Calculated properties

[DFT (PBEsol)] Pb₃S₄ in Pbam, #55 (remark: without LO-TO splitting): highest Γ-point phonon frequency = 252 1/cm
[HISS] delafossite CuInO₂ in R-3m, #166 (remark: without LO-TO splitting): highest Γ-point phonon frequency = 705 1/cm [experiment: highest zone-centre phonon 678 cm⁻¹ (3-layer polytype, powder, Raman)]
[DFT (PBEsol)] ScIrGa2 in Cmcm, -3% uniaxial strain along [010] (remark: without LO-TO splitting): highest Γ-point phonon frequency = 248 1/cm
[SevenNet-0 (machine-learned potential)] Mg3HgO4 in Cmmm (remark: without LO-TO splitting): highest Γ-point phonon frequency = 546 1/cm
[PET-MAD-S 1.6 (machine-learned potential)] In2AgZn in P4mm (remark: without LO-TO splitting): highest Γ-point phonon frequency = 138 1/cm
[DFT (r2SCAN)] HfCoNiSi₃ in R3m, #160, at a pressure of 4 GPa (remark: without LO-TO splitting): highest Γ-point phonon frequency = 361 1/cm
[DFT (r2SCAN)] SrCaPt₃Zn in R3m, #160 (remark: without LO-TO splitting): highest Γ-point phonon frequency = 218 1/cm
[DFT (r2SCAN)] ordered Cd₀.₂Mg₀.₈S₀.₄Se₀.₆ in Imm2, #44 (remark: without LO-TO splitting): highest Γ-point phonon frequency = 363 1/cm